PBEsol gives PtNiSi$_2$ (Pmn2$_1$) a volume of 13.4 Å³ per atom.
PET-OMat-S (machine-learned potential) gives Lu$_3$Sc$_5$S (P$\bar{6}$2m) (remark: without LO-TO splitting) a highest zone-center phonon of 231 cm⁻¹.
PBE predicts that moncheite (platinum ditelluride) has a resistivity times mean free path, ρλ (in the basal plane) of 18.36 10⁻¹⁶ Ω m² and a resistivity times mean free path, ρλ (along c) of 19.58 10⁻¹⁶ Ω m².
PBEsol gives YPtSn2 (P4/mmm) a calculated band gap of 0.00 eV.
PBEsol gives ScZnAlO$_4$ (R3m) an electron effective mass of 0.31 electron masses.
PBE gives zinc-blende aluminium phosphide (F$\bar{4}$3m) a bulk modulus of 82 GPa. In experiments on it, the bulk modulus is 95 GPa.
PET-OMAD-S+D3(BJ) (machine-learned potential) gives CsRbSr$_2$Cl$_6$ (Amm2) a volume of 30.4 Å³ per atom.
PET-OMat-S+D3(BJ) (machine-learned potential) gives a two-dimensional crystal of ZrTiS$_2$Se$_2$ (in-plane uniaxial ε = +2%, ⊥ shortest lattice translation, other dimensions kept constant) an energy relative to the unstrained cell of 3.131 meV/atom and a uniaxial stress, positive in tension of 1.338 N/m.
PBEsol predicts that MgZn2O3 (P3m1) (P3m1 order with 17% unlike pairs) (remark: doubtful: it includes the strain energy of another functional's geometry) has an energy relative to the P63mc order of 2.043 meV/atom.
PET-OMat-S (machine-learned potential) predicts that MnFePdNi$_5$ (P4/mmm) ((001) plane strained biaxially by -1.5%) has an energy relative to the unstrained cell of 3.398 meV/atom and a mean in-plane stress, positive in tension of -3.172 GPa.
MACE-MPA-0+D3(BJ) (machine-learned potential) predicts that Al4PAsSb2 (Cm) (+2% biaxial strain in the (100) plane) has a lowest optical phonon at the zone centre (negative if imaginary) of 62.86 cm⁻¹.
r²SCAN gives FeZn$_2$As$_2$O$_8$ (P2$_1$/c) a magnetic moment of 0.00 μB per atom.
PET-MAD-S 1.6 (machine-learned potential) predicts that GaAlSb2 (P-4m2) (on the lattice of GaAlBi2) has a shear modulus (Hill average) of 25.69 GPa, a Young's modulus (Hill average) of 61.14 GPa, an elastic constant C11 of 71.40 GPa, an elastic constant C12 of 6.95 GPa, an elastic constant C13 of 20.42 GPa and an elastic constant C33 of 57.42 GPa.
rev-vdW-DF2 gives GaB$_5$N$_3$P$_3$ (P$\bar{6}$m2) (pressure: 2 GPa) an electron effective mass of 0.37 electron masses.
PET-MAD-S 1.6 (machine-learned potential) gives ferroelectric sodium nitrite (+1.5% shear, axes [001] and [100]) (remark: without LO-TO splitting) a highest zone-center phonon of 1329 cm⁻¹. In experiments on unstrained NaNO2 (Imm2), the highest zone-centre phonon is 1327 cm⁻¹ (powder, Raman).
GW (G0W0 from PBE) predicts that h-boron nitride (P6$_3$/mmc) has a calculated smallest direct gap of 5.110 eV. Experimentally, BN (hexagonal (h-BN), P63/mmc) has a smallest direct gap of 6.45 eV (film, doped, 300 K, photocurrent excitation spectroscopy).
PBEsol gives K$_2$LiVS$_4$ (Fddd) (+2% biaxial strain in (001), no Poisson relaxation) an electron effective mass of 1.66 electron masses.
PBE predicts that VAg$_3$ (Pm$\bar{3}$m) (uniaxially strained by +0.5% along [111]) has a lattice constant a of 4.137 Å, a density of 8.782 g/cm³, a mean distance to the nearest neighbour of 2.919 Å, a shortest distance from Ag to its first shell of neighbours of 2.919 Å, a longest distance from Ag to its first shell of neighbours of 2.932 Å and a mean transverse strain of -0.143 %.
LDA predicts that LiH (Fm-3m) (+3% uniaxial strain along [110], other dimensions held) has an energy relative to the unstrained cell of 2.332 meV/atom and a uniaxial stress, positive in tension of 3.131 GPa.
AM05 predicts that PbHgSeTe (R3m) has a mean Fermi velocity of 5.161 10⁵ m/s.
PBE gives AgBiO3 (R-3) (-2.4% biaxial strain in the (0001) plane, other dimensions held) (remark: doubtful) a density of states within about 0.2 eV of the Fermi level of 0.218 states/eV per atom.
PET-OMAD-S (machine-learned potential) predicts that CdZnSeTe (R3m) has a formation energy of -0.50 eV per atom.
PBE predicts that Mo2S3 (P21/m) has a volume of 16.7 Å³ per atom. In experiments on it, the volume is 16.48 Å³/atom (diffraction).
PBE gives Au$_4$Ag (C2/m) (uniaxially strained by +1.5% along [010]) a density of states within about 0.2 eV of the Fermi level of 0.268 states/eV per atom.
LDA gives NiCu3 (Cmmm) (-1.2% biaxial strain in the (100) plane) a density of states within about 0.2 eV of the Fermi level of 0.500 states/eV per atom and a mean Fermi velocity of 4.977 10⁵ m/s.
GFN1-xTB (tight binding) gives 21R-silicon carbide (R3m) (+3.6% biaxial strain in (0001), no Poisson relaxation) an electron effective mass of 0.59 electron masses. Experimentally, unstrained SiC (alpha, wurtzite, P63mc) has an electron mass of 0.6 m_e (300 K).
PBE gives Na$_2$TaNbO$_6$ (P4/mmm) ((001) plane strained biaxially by -3%) (remark: doubtful) a hole mass (harmonic mean over directions) of 1.624 m_e.
PBE+U predicts that Ni$_4$W$_3$MoO$_{16}$ (C2) has a lattice constant a of 9.325 Å, a lattice constant b of 11.45 Å, a lattice constant c of 5.013 Å and a β of the conventional cell of 90.70 °.
PBEsol gives TaNbP$_2$ (Imm2) a shear modulus (Hill average) of 119.5 GPa, a Young's modulus (Hill average) of 301.7 GPa, a Poisson's ratio (Hill average) of 0.262, a longitudinal speed of sound in a polycrystal of 6.424 km/s, a transverse speed of sound in a polycrystal of 3.646 km/s and an elastic Debye temperature of 484.0 K.
PBE gives KLiPbN$_2$ (P$\bar{4}$m2) (remark: without LO-TO splitting) a highest zone-center phonon of 444 cm⁻¹.
rev-vdW-DF2 predicts that TaPtTe4 (C2/m) has a lowest optical phonon at the zone centre (negative if imaginary) of -55.54 cm⁻¹.
GW (G0W0 from PBE) predicts that InBN$_2$ (P3m1) has a calculated smallest direct gap of 1.471 eV.